Calculated properties

MgLu2Zn (Fm-3m) was studied in optB86b-vdW, where its density of states N(E) averaged over approximately EF ± 0.2 eV equals 0.932 states/eV per atom and its average vF equals 3.119 10⁵ m/s.
Within HSE06, SrAsH (P2₁/m) (remark: without LO-TO splitting) is found to have a highest-frequency Γ mode without LO–TO splitting of 2002 cm^-1.
ZrTiPbS₂ (Cmcm) was studied in HSE12s (remark: without LO-TO splitting), where its highest-frequency Γ mode without LO–TO splitting equals 400 cm^-1.
Within PBEsol, Mo6RuAl (Pm-3) (remark: doubtful) is found to have an EPC constant λ of 2.126 and an electron mean free path at 300 K of 0.861 nm.
Within HSE06+D3(BJ), α-Bi₂SeO₅ is found to have a calculated band gap of 4.11 eV.
Experiment gives SrAgBi (P63/mmc) a volume of 29.10 Å³/atom (diffraction). Within mBEEF, SrAgBi (P6₃mc) (remark: doubtful: it relaxed to a cell whose proportions differ from the given one's by over 8%) is found to have a V/N of 30.5 Å³/atom.
Within r2SCAN, TaW₂Mo (Immm) is found to have a density of states N(E) averaged over approximately EF ± 0.2 eV of 0.369 states/eV per atom and an average vF of 7.916 10⁵ m/s.
Within r2SCAN, ordered In₀.₇₅Ga₀.₂₅As₀.₇₅Sb₀.₂₅ (Pm) (-0.75% axial strain in the [001] direction) is found to have a calculated band gap of 0.00 eV.
Within PBEsol, stannite Cu₂HgSnS₄ (-2.4% axial strain in the [100] direction) (remark: without LO-TO splitting) is found to have a highest-frequency Γ mode without LO–TO splitting of 338 cm^-1.
Within MACE-MPA-0 (machine-learned potential), RbCd₄P₂As (R3̄m) ((0001)-plane biaxial strain: +1%) (remark: without LO-TO splitting) is found to have a highest-frequency Γ mode without LO–TO splitting of 243 cm^-1.
When CsPbBr3 (Pnma) is measured, the static permittivity is 20.5 (MHz dielectric measurement). cesium lead bromide (Cmcm) was studied in PBEsol, where its static εr equals 15.9.
Y₃RuZn₂ (P4/mmm) was studied in optB88-vdW, where its V/N equals 21.7 Å³/atom.